Computed values

At the HSE06 hybrid DFT level, Ca$_3$Se$_2$Te (P-3m1) (remark: without LO-TO splitting) shows a highest Γ-point phonon frequency of 246 cm-1.

At the DFT (PBEsol) level, Pt$_6$SnPb$_5$ (R32) (-1.5% biaxial strain in the (0001) plane) (remark: without LO-TO splitting) shows a highest Γ-point phonon frequency of 174 cm-1.

At the HSE06 hybrid DFT level, Y$_6$InSnC$_2$ (Fm-3m) (remark: without LO-TO splitting) shows a highest Γ-point phonon frequency of 492 cm-1.

At the rev-vdW-DF2 level, metacinnabar (mercuric sulfide) (remark: without LO-TO splitting) shows a highest Γ-point phonon frequency of 163 cm-1. In the lab, HgS (F-43m) shows a highest zone-centre phonon of 177 cm⁻¹ (film, optical spectra).

At the HSE06+D3(BJ) level, AsOBr (P4/nmm) (remark: without LO-TO splitting) shows a highest Γ-point phonon frequency of 540 cm-1.

At the DFT (PBEsol) level, Tl$_2$CdZnF$_6$ (Fm-3m) (on the lattice of Cs2CdZnF6) (remark: without LO-TO splitting) shows a highest Γ-point phonon frequency of 445 cm-1.

According to DFT (PBEsol), La3Y3Bi3Te2Se (Cm) (at 2 GPa) (remark: without LO-TO splitting) has a highest Γ-point phonon frequency of 173 cm-1.

At the HSE06 hybrid DFT level, ordered ZrIn$_{0.5}$Al$_{0.5}$ (P4/mmm) (-0.5% biaxial strain in the (100) plane) (remark: without LO-TO splitting) shows a highest Γ-point phonon frequency of 307 cm-1.

At the r2SCAN+rVV10 level, SnCdTe2 (P3m1) (on the lattice of SnZnTe2) (remark: without LO-TO splitting) shows a highest Γ-point phonon frequency of 186 cm-1.

At the r2SCAN meta-GGA level, wurtz-stannite Ag$_2$CdSiS$_4$ (+2.4% biaxial strain in the (010) plane, other dimensions held) (remark: without LO-TO splitting) shows a highest Γ-point phonon frequency of 498 cm-1.

According to HSE06 hybrid DFT, InGaS2Se (Cm) (+1.5% biaxial strain in the (001) plane) (remark: without LO-TO splitting) has a highest Γ-point phonon frequency of 327 cm-1.

At the r2SCAN meta-GGA level, MgRuGa (Pmmm) (+0.8% biaxial strain in the (100) plane) (remark: without LO-TO splitting) shows a highest Γ-point phonon frequency of 310 cm-1.

According to HSE06 hybrid DFT, LaCu$_2$Ni$_3$ (P6/mmm) (remark: without LO-TO splitting) has a highest Γ-point phonon frequency of 281 cm-1.

According to DFT (PBEsol), MnFe2 (Cmcm) (-2.4% biaxial strain in the (100) plane) (remark: without LO-TO splitting) has a highest Γ-point phonon frequency of 351 cm-1.

At the PET-MAD-S 1.6 (machine-learned potential) level, Hf2AlSi2 (Immm) (-0.8% biaxial strain in the (010) plane) (remark: without LO-TO splitting) shows a highest Γ-point phonon frequency of 456 cm-1.

At the HSE03 level, Heusler FeCo$_2$Ga (+1.6% biaxial strain in the (001) plane) (remark: without LO-TO splitting) shows a highest Γ-point phonon frequency of 254 cm-1.

At the r2SCAN meta-GGA level, KLaSTe (R3m) (remark: without LO-TO splitting) shows a highest Γ-point phonon frequency of 204 cm-1.

According to HSE12, BaSrZn2Si2 (P-3m1) (remark: without LO-TO splitting) has a highest Γ-point phonon frequency of 278 cm-1.

According to PET-OMat-S (machine-learned potential), ScNb$_2$Si (P4/mmm) (remark: without LO-TO splitting) has a highest Γ-point phonon frequency of 338 cm-1.

At the r2SCAN meta-GGA level, Cd2MgS2Te (P3m1) (remark: without LO-TO splitting) shows a highest Γ-point phonon frequency of 303 cm-1.

At the MACE-MPA-0 (machine-learned potential) level, RbBaBi (P6$_3$/mmc) (remark: without LO-TO splitting) shows a highest Γ-point phonon frequency of 89 cm-1.

According to DFT (PBEsol), YGaAl$_2$N$_4$ (P-42m) (remark: without LO-TO splitting) has a highest Γ-point phonon frequency of 694 cm-1.

According to r2SCAN meta-GGA, Pd$_3$In$_2$ (I4/mmm) (on the lattice of Pd3Al2) (remark: without LO-TO splitting) has a highest Γ-point phonon frequency of 241 cm-1.

At the HISS level, K$_3$Ta$_2$BiO$_9$ (P-3m1) (+2.25% biaxial strain in the (0001) plane) (remark: without LO-TO splitting) shows a highest Γ-point phonon frequency of 888 cm-1.

At the r2SCAN meta-GGA level, IrBiS (Pca2$_1$) (remark: without LO-TO splitting) shows a highest Γ-point phonon frequency of 342 cm-1. As measured, IrBiS (P213) has a highest zone-centre phonon of 328.8 cm⁻¹ (single crystal, 295 K, Raman).

According to DFT-LDA, ZnGa$_2$S$_4$ (zinc thiogallate) (P-42m) (remark: without LO-TO splitting) has a highest Γ-point phonon frequency of 357 cm-1.

According to PET-OMAD-S (machine-learned potential), MgY$_2$Al (Fm-3m) (remark: without LO-TO splitting) has a highest Γ-point phonon frequency of 236 cm-1.

At the r2SCAN meta-GGA level, Li2AgBiBr6 (R3) (on the lattice of Li2AgBiCl6) (remark: without LO-TO splitting) shows a highest Γ-point phonon frequency of 327 cm-1.

According to DFT (PBEsol), YMgLa2 (Fm-3m) (remark: without LO-TO splitting) has a highest Γ-point phonon frequency of 186 cm-1.

At the HSE06 hybrid DFT level, SnHgZn$_3$S$_3$Te$_2$ (Cm) (remark: without LO-TO splitting) shows a highest Γ-point phonon frequency of 314 cm-1.

According to r2SCAN meta-GGA, SrTi$_2$Ir$_3$ (P4/mmm) (remark: without LO-TO splitting) has a highest Γ-point phonon frequency of 337 cm-1.

At the r2SCAN meta-GGA level, NbO (niobium monoxide) (Pm-3m) (remark: without LO-TO splitting) shows a highest Γ-point phonon frequency of 494 cm-1.